| crystal | symmetry | system | method | remark | result | experiment |
|---|---|---|---|---|---|---|
| Re3B | Cmcm | 8 GPa | WC | - | mean density of states in a window of roughly ±0.2 eV centred on EF 0.548 states/eV per atom | - |
| PtPdTe4 | P2/m | - | PET-MAD-S 1.6 (machine-learned potential) | - | average volume per atom 26 Å3/atom | - |
| BiSb3Se2Te4 | - | ultrathin sheet, biaxial in-plane strain ε = -0.5% | GGA-PBE | - | average nearest-neighbor distance ⟨dNN⟩ 2.999 Å; thickness d from the bottommost to the topmost atom 7.207 Å; d_min(Se–first shell) 3.021 Å; maximum first-shell bond length around selenium 3.107 Å | - |
| titania (TiO2) | P3121 | under biaxial strain of +2% in the (0001) plane | PET-OMAD-S+D3(BJ) (machine-learned potential) | - | average volume per atom 18 Å3/atom | unstrained TiO2 (P42/mnm): volume = 10.41 Å³/atom (diffraction) |
| Y2Sc2GaN5 | R3m | - | SevenNet-l3i5 (machine-learned potential) | - | average volume per atom 13 Å3/atom | - |
| Hf4NbN5 | I4/mmm | under biaxial strain of +1.5% in the (001) plane | PET-OMat-S (machine-learned potential) | - | total energy per atom referenced to zero strain 9.026 meV/atom; average in-plane normal stress (+ tensile, − compressive) 8.054 GPa | - |
| Mn2Co4SnSb | R-3m | - | DFT-LDA | doubtful | mean density of states in a window of roughly ±0.2 eV centred on EF 0.492 states/eV per atom; spin polarization near EF 1.14 % | - |
| In2BP2As | Imm2 | - | GGA-PBEsol | - | lowest optical phonon frequency at Γ (imaginary shown as negative) 65.31 cm⁻¹ | - |
| ordered TaSi0.5Ge0.5 | Pmm2 | uniaxially strained by +1% along [010] | GGA-PBEsol | - | average volume per atom 16 Å3/atom | - |
| zirconium mononitride (ZrN) | P63/mmc | under biaxial strain of -1.5% in the (11-20) plane | SCAN | doubtful | ⟨vF⟩ 4.800 10⁵ m/s | - |
| CsGaS2-mC16 | - | under biaxial strain of -2.4% in the (001) plane | PET-OMAD-S (machine-learned potential) | - | total energy per atom referenced to zero strain 3.263 meV/atom; average in-plane normal stress (+ tensile, − compressive) -0.767 GPa | - |
| ScCo3B2 | P6/mmm | +1.5% biaxial strain in the (11-20) plane | GGA-PBE | - | strain perpendicular to the (11-20) plane -0.984 % | - |
| SrPbO3 | Imma | - | vdW-DF-cx | doubtful | hole effective mass (harmonic mean over directions) 1.259 m_0 | - |
| YGe2TaO8 | I-4m2 | - | MACE-MPA-0 (machine-learned potential) | without LO-TO splitting | maximum zone-center phonon frequency (no LO-TO splitting) 846 cm⁻¹ | - |
| Bi2Sb4Se2Te7 | Cm | under biaxial strain of +1.5% in the (100) plane | DFT-LDA | - | calculated band gap 0.2 eV | - |
| ordered SnMoS1.5Te2.5 | Pm | - | r2SCAN+D3(BJ) | - | mean radius of the first coordination shell around the tin site 2.931 Å | - |
| molybdenum diboride (MoB2) | P63/mmc | - | GGA-PBEsol | - | bulk modulus B0 316 GPa | MoB2 (R-3m): bulk modulus = 299 GPa (powder, synchrotron XRD in a diamond anvil cell) |
| platinum diselenide (PtSe2) | - | ultrathin sheet, +2% in-plane uniaxial strain perpendicular to the shortest lattice vector | GGA-PBEsol | - | valence band maximum below the vacuum level 5.7 eV | - |
| CsPbFBr2 | P4/mmm | - | SevenNet-l3i5 (machine-learned potential) | without LO-TO splitting | maximum zone-center phonon frequency (no LO-TO splitting) 159 cm⁻¹ | - |
| Mn3InC | Pm-3m | spins antiparallel between neighbouring (111) planes | PW91 | doubtful: it includes the strain energy of another functional's geometry | energy relative to the FM-initialized state -20.20 meV per Mn atom | - |
| antiperovskite Mn3GaC | Pm-3m | - | DFT-LDA | - | mean density of states in a window of roughly ±0.2 eV centred on EF 0.786 states/eV per atom; spin polarization near EF -23.56 %; maximum spin magnetic moment on a single atom 1.203 μ_B | ordered moment = 1.8 μB (for Mn, neutron diffraction) |
| HfTi7Si8 | Pm | -1% uniaxial strain along [010] | MACE-MPA-0 (machine-learned potential) | - | total energy per atom referenced to zero strain 0.894 meV/atom; applied uniaxial stress (σ > 0 for tension) -1.869 GPa | - |
| CaCd2As2 | P-3m1 | under biaxial strain of +3% in the (0001) plane | LAK | doubtful: the result may have an error that comes from the set-up or the analysis; without LO-TO splitting | maximum zone-center phonon frequency (no LO-TO splitting) 177 cm⁻¹ | - |
| KGdCo2O6 | P4/mmm | - | GGA-PBEsol | - | calculated band gap 0.0 eV | - |